Q: What does BLYP give for aluminum orthoarsenate (F4̄3m, cubic)?
A: The atomic volume is 20.8 Å³ per atom.
In the lab, AlAsO4 (P3121) shows a volume of 13.61 Å³/atom (173 K, diffraction).